First-principles data

ZrMoSi₄ (P2, no. 3), [001] axis strained uniaxially by -0.8% by SevenNet-l3i5 (machine-learned potential) → volume 15.0 Å3/atom
YSc₂N₃ (Immm, no. 71), [100] axis strained uniaxially by +1% by r2SCAN → volume 12.6 Å3/atom
scheelite LaNbO₄, +0.5% isotropic strain within the (001) plane by r2SCAN → volume 14.2 Å3/atom; vs measured: unstrained LaNbO4 (C2/c): volume 13.85 Å³/atom (diffraction)
Al3B5As8 (P3m1) by PBE+D3(BJ) → volume 16.4 Å3/atom
K₂CaH₂Br₂ (P4/mmm, no. 123) by r2SCAN+D3(BJ) → volume 28.4 Å3/atom
L12 PdAu₃, [001] axis strained uniaxially by -3% by PET-OMat-S (machine-learned potential) → volume 17.2 Å3/atom
YScGa4N6 (Cm), +2.4% biaxial strain in the (001) plane by MACE-MPA-0 (machine-learned potential) → volume 13.3 Å3/atom
MnCoPd3Ni3 (P-4m2), +1.5% biaxial strain in the (100) plane by PBEsol → volume 12.5 Å3/atom
CaAu₂ZrSn₂ (R3m, no. 160) by PBE → volume 24.5 Å3/atom
Fe₃NiB₄ (Pmn2₁, no. 31), +1.5% isotropic strain within the (100) plane by PBEsol → volume 7.8 Å3/atom
NaTl-type LiZn by r2SCAN → volume 14.2 Å3/atom; vs measured: volume 15.14 Å³/atom (diffraction)
1T-HfS₂ (P-3m1, no. 164) by LDA → volume 20.6 Å3/atom
LiNiGe3O8 (Pc) by PBE+U → volume 13.9 Å3/atom
LiLu4GaS8 (F-43m) by optB88-vdW → volume 23.1 Å3/atom
In₂GaYN₄ (Pm, no. 6), external pressure of 1.5 GPa by PBEsol → volume 14.7 Å3/atom
Ga₂AlPAs₂ (P3m1, no. 156), [0001] axis strained uniaxially by +2.4% by MACE-MPA-0 (machine-learned potential) → volume 22.9 Å3/atom
hexagonal GaTe (P63/mmc) by LDA → volume 29.4 Å3/atom; vs measured: GaTe (C2/m): volume 29.94 Å³/atom (diffraction)
hcp Sn (P63/mmc) by r2SCAN (remark: doubtful) → volume 27.0 Å3/atom; vs measured: Sn (I41/amd): volume 27.05 Å³/atom (diffraction)
BaSrPtO4 (I4mm) by PBE → volume 15.3 Å3/atom
ZrPtSiP (P4/nmm, no. 129) by MACE-MPA-0 (machine-learned potential) → volume 16.3 Å3/atom
CdHg₂Se₂Te (Imm2, no. 44) by PBEsol → volume 24.3 Å3/atom
PtCu₃Al₈ (C222, no. 21) by PBEsol → volume 14.9 Å3/atom
CdHgS₂ (P-4m2, no. 115) by r2SCAN → volume 25.8 Å3/atom
2H-GaP, +1% isotropic strain within the (0001) plane by PBE+D2 → volume 20.2 Å3/atom; vs measured: unstrained GaP (F-43m): volume 20.24 Å³/atom (diffraction)
BeGeP₂ (I-42d, no. 122), [001] axis strained uniaxially by +1.5% by PET-OMat-S (machine-learned potential) → volume 17.9 Å3/atom
Ti₃NbCo₁₂ (Cmmm, no. 65), external pressure of 10 GPa by PET-OMAD-S (machine-learned potential) → volume 10.7 Å3/atom
Pb₄SnSe₅ (I4/mmm, no. 139) by LDA → volume 27.8 Å3/atom
TaZrCN (P3m1, no. 156), [1-100] axis strained uniaxially by -1.2% by r2SCAN+D3(BJ)-ATM → volume 11.8 Å3/atom
Mn₂FeVO₆ (P-1, no. 2) by PBE+U → volume 10.5 Å3/atom
NiPd (P4/nmm, no. 129) by PET-OMat-S (machine-learned potential) → volume 13.1 Å3/atom
Cd₅S₄Se (Imm2, no. 44), [001] axis strained uniaxially by -1.2% by PET-MAD-S 1.6 (machine-learned potential) → volume 26.0 Å3/atom
Mo₂WN₃ (Cmc2₁, no. 36) by MACE-MPA-0 (machine-learned potential) → volume 9.9 Å3/atom